{"formula": "Pb4SnSeTe4", "sg": "R3m", "xc": "PBE", "E_form [eV/atom]": -0.41}
{"formula": "BiSbSe2Te", "sg": "R-3m", "expt.": "BiSbSe2Te (alloy, R-3m): bulk modulus 46.5 GPa (high-pressure X-ray diffraction)", "xc": "SevenNet-0+D3(BJ) (machine-learned potential)", "B_0 [GPa]": 43}
{"formula": "Cu4Zn", "sg": "I4/m", "case": "Au(Zn) defect, dopant: Au, 25%", "xc": "SCAN", "near-Fermi-level density of states (DOS, window half-width ≈ 0.4 eV) [states/eV per atom]": 0.271}
{"formula": "Co4GeSi3", "sg": "R3", "case": "V(Co)× defect (next to 6 Co, 1 Ge and 6 Si), relative to the pure elements, supercell of 32 atoms", "xc": "LDA", "E_form [eV]": 1.64}